First-principles data

Calculations on Al3 Co1 Ir1 Ni1 Zr3 in P-6 with BLYP yield a density of states within about 0.2 eV of the Fermi level of 0.527 states/eV per atom.
Calculations on Al1 C1 Cu1 Fe2 in P4/mmm with DFT (PBEsol) yield a density of states within about 0.2 eV of the Fermi level of 0.870 states/eV per atom, a spin polarisation near the Fermi level of -64.72 %, a largest spin moment on one atom of 0.562 μB, a magnetocrystalline anisotropy (positive for an easy axis) of 0.017 meV/atom, a magnetocrystalline anisotropy per volume (positive for an easy axis) of 0.259 MJ/m³ and an orbital moment of the most magnetic element of 0.016 μB.
With DFT (r2SCAN), we obtain for La2Cd2Ge in Cmcm (+0.75% uniaxial strain along [100]) a density of states within about 0.2 eV of the Fermi level of 0.803 states/eV per atom.
Calculations on Cr1 Pt6 Sn1 in P4/mmm (at the lattice parameters of CrRh6Sn) with BLYP+SOC yield a density of states within about 0.2 eV of the Fermi level of 0.857 states/eV per atom, a largest spin moment on one atom of 2.515 μB and a largest orbital moment on one atom, in size of 0.142 μB.
With PBEsol+SOC, we obtain for D019 Fe3Ga a density of states within about 0.2 eV of the Fermi level of 0.765 states/eV per atom, a largest spin moment on one atom of 2.142 μB and a largest orbital moment on one atom, in size of 0.050 μB. As measured, Fe3Ga (Fm-3m) has an ordered moment of 1.5 μB (for Fe, 298 K, site A).
Calculations on As2 Fe1 N2 Sn1 Th2 in P-4m2 with BEEF-vdW yield a density of states within about 0.2 eV of the Fermi level of 0.303 states/eV per atom, a spin polarisation near the Fermi level of -55.20 % and a largest spin moment on one atom of 2.550 μB.
With DFT (PBEsol), we obtain for NaAc2FeSe6 in Fm-3m a density of states within about 0.2 eV of the Fermi level of 0.775 states/eV per atom, a spin polarisation near the Fermi level of -42.94 % and a largest spin moment on one atom of 1.787 μB.
Calculations on manganese metal in Pm-3n with DFT (r2SCAN) yield a density of states within about 0.2 eV of the Fermi level of 1.741 states/eV per atom.
Calculations on Co1 Pb8 Pt1 in C222 with DFT (PBEsol) yield a density of states within about 0.2 eV of the Fermi level of 0.607 states/eV per atom.
With mBEEF, we obtain for Ta3TiW2Pt2 in I4mm a density of states within about 0.2 eV of the Fermi level of 0.725 states/eV per atom.
Calculations on Mn3Si in Fm-3m with DFT (PBEsol) (remark: doubtful) yield a density of states within about 0.2 eV of the Fermi level of 0.975 states/eV per atom, a mean Fermi velocity of 1.823 10⁵ m/s, a spin polarisation near the Fermi level of 74.69 % and a largest spin moment on one atom of 2.190 μB. Experimentally, it has an ordered moment of 0.2 μB (Heusler type, for Mn, Mn II site, approximate).
With DFT (PBEsol), we obtain for tetragonal CrB in I41/amd (at 15 GPa) a density of states within about 0.2 eV of the Fermi level of 0.492 states/eV per atom.
With MS1, we obtain for BaCoSn3 in I4mm a density of states within about 0.2 eV of the Fermi level of 0.488 states/eV per atom.
With DFT (r2SCAN), we obtain for Mo1 Se6 V1 W1 in P3m1 (at the lattice parameters of NbWMoSe6) a density of states within about 0.2 eV of the Fermi level of 0.090 states/eV per atom, a spin polarisation near the Fermi level of 5.58 % and a largest spin moment on one atom of 1.139 μB.
Calculations on F6 Lu1 V1 in Fm-3m with r²SCAN+SOC (remark: doubtful: the average over energy may be far from the value at the Fermi level itself, and can even change the other way) yield a density of states within about 0.2 eV of the Fermi level of 0.935 states/eV per atom.
Calculations on LaPdPtGe2 in I-4m2 (on the lattice of CaPdPtGe2) with DFT (PBEsol) yield a density of states within about 0.2 eV of the Fermi level of 0.649 states/eV per atom, a shear modulus (Hill average) of 39.83 GPa, a Young's modulus (Hill average) of 109.1 GPa, an elastic constant C11 of 197.8 GPa, an elastic constant C12 of 81.24 GPa and an elastic constant C13 of 126.5 GPa.
Calculations on Mn1 Ni5 Rh1 Ta1 in Pmmm (+0.8% [010] uniaxial strain) with vdW-DF-C09 yield a density of states within about 0.2 eV of the Fermi level of 0.807 states/eV per atom, a spin polarisation near the Fermi level of 3.72 % and a largest spin moment on one atom of 3.293 μB.
With r²SCAN+rVV10, we obtain for Ag2 Cu1 Sn1 in Fm-3m a density of states within about 0.2 eV of the Fermi level of 0.219 states/eV per atom and a mean Fermi velocity of 12.18 10⁵ m/s.
With DFT-LDA, we obtain for C1 Si3 Sn4 in Amm2 a density of states within about 0.2 eV of the Fermi level of 0.102 states/eV per atom.
With revTPSS, we obtain for YRu3AlAs in P-6m2 (remark: doubtful) a density of states within about 0.2 eV of the Fermi level of 0.877 states/eV per atom.
Calculations on Ba1 O3 Ta1 in Pm-3m with OFR2 yield a density of states within about 0.2 eV of the Fermi level of 0.234 states/eV per atom.
Calculations on C1 Cd1 Hf3 in Cmcm with DFT (r2SCAN) yield a density of states within about 0.2 eV of the Fermi level of 0.486 states/eV per atom.
Calculations on AuCu4In in Cmmm (on the lattice of AuAg4In) with r²SCAN+rVV10 yield a density of states within about 0.2 eV of the Fermi level of 0.309 states/eV per atom.
Calculations on Fe3Ge in Fm-3m (spins ferromagnetic) with AM05 yield a density of states within about 0.2 eV of the Fermi level of 0.751 states/eV per atom, a mean Fermi velocity of 2.759 10⁵ m/s, a spin polarisation near the Fermi level of -26.66 % and a largest spin moment on one atom of 2.535 μB. Experimentally, Fe3Ge (Pm-3m) has an ordered moment of 2.2 μB (for Fe, magnetization and Mossbauer spectroscopy).